FeTe [F-43m] was studied in HSE (remark: not the ground state), where its magnetic moment equals 1.73 μB per atom.
Li6TaNbO16 [C2] was studied in GGA-PBE, where its calculated smallest direct gap equals 2.331 eV.
ScIn2GaO6 [R3] (uniaxially strained by +2% along [1-100], zero transverse strain) was studied in GGA-PBE (remark: doubtful), where its hole mass (harmonic mean over directions) equals 1.993 m_e.
Within GGA-PBEsol, CaMn2P2 [P-3m1] (spins ferromagnetic) is found to have a volume of 16.1 Å³ per atom.
Within RPBE, α-Ti [P63/mmc] is found to have a density of states within about 0.2 eV of the Fermi level of 1.107 states/eV per atom.
Within GGA-PBEsol, TaVO5 [Cm] (uniaxially strained by +4.5% along [100], zero transverse strain) (remark: doubtful) is found to have an electron effective mass of 4.41 electron masses.
ordered Cd0.5Hg0.5Se [P-4m2] ((001) in-plane biaxial strain of +1%) was studied in GGA-PBE (remark: without LO-TO splitting), where its highest zone-center phonon equals 166 cm⁻¹.
MgO [P42/mnm] was studied in RPBE, where its hole mass (harmonic mean over directions) equals 2.019 m_e.
A 2D sheet of SnSiS2Se2 was studied in HSE06@PBE, where its calculated smallest direct gap equals 1.443 eV.
Within GFN1-xTB (tight binding), SiGe [Pmma] is found to have a bulk modulus of 77 GPa.
β-Ti3Au [Pm-3n] ((001) in-plane biaxial strain of +2%, no out-of-plane cell relaxation) was studied in PET-MAD-S 1.6 (machine-learned potential), where its energy relative to the unstrained cell equals 13.24 meV/atom and its mean in-plane stress, positive in tension equals 6.200 GPa.
Within GGA-PBEsol, Ni [Fm-3m] is found to have a volume of 10.4 Å³ per atom. In the lab, it shows a volume of 10.94 Å³/atom (diffraction).
SnGeSb2Te5 [R3m] was studied in rev-vdW-DF2, where its lattice constant a equals 4.296 Å, its lattice constant c equals 53.96 Å, its density equals 6.196 g/cm³ and its mean distance to the nearest neighbour equals 2.994 Å. In experiments on SnGeSb2Te5 (trigonal, P-3m1), the density is 6.46 g/cm³ (X-ray density).
Within PET-MAD-S 1.6 (machine-learned potential), K2AgF4 [I4/mmm] (-1.5% biaxial strain in the (110) plane) is found to have an energy relative to the unstrained cell of 1.348 meV/atom and a mean in-plane stress, positive in tension of -0.853 GPa.
Within revTPSS, Sr2IrNiO6 [I4/m] is found to have a largest spin moment on one atom of 1.701 μB.
ZnSnO3 [C2/m] (pressure: 1.5 GPa) was studied in GGA-PBE, where its lattice constant a equals 12.98 Å, its lattice constant b equals 3.268 Å, its lattice constant c equals 6.138 Å, its density equals 6.103 g/cm³, its mean distance to the nearest neighbour equals 1.981 Å and its shortest distance from Sn to its first shell of neighbours equals 1.998 Å.
Within GGA-PBE, Li2TiWO6 [R3] (remark: without LO-TO splitting) is found to have a highest zone-center phonon of 883 cm⁻¹.
GeInSb3S7 [P3m1] (on the lattice of GeBiSb3S7) was studied in rVV10 (remark: doubtful), where its hole mass (harmonic mean over directions) equals 1.559 m_e.
Within DFT-LDA, HfSSe [P3m1] (remark: doubtful: it includes the strain energy of another functional's geometry) is found to have a formation energy of -1.59 eV per atom.
Within r²SCAN, BaSrHf2O6 [P4/mmm] is found to have an electron effective mass of 0.48 electron masses.
Sc2InAlN4 [Cm] (pressure: 5 GPa) was studied in RPBE, where its calculated band gap equals 1.35 eV.
TiNb2N3 [P4/mmm] was studied in PET-OMat-S (machine-learned potential), where its volume equals 10.6 Å³ per atom.
Within HSE06@PBE, ordered GaSe0.5S0.5 [P63mc] ((0001) in-plane biaxial strain of -0.75%) is found to have a calculated band gap of 2.00 eV.
Within GGA-PBEsol, Ti2SiO6 [C2] (-3% uniaxial deformation along [001]) is found to have a hole mass (harmonic mean over directions) of 2.034 m_e.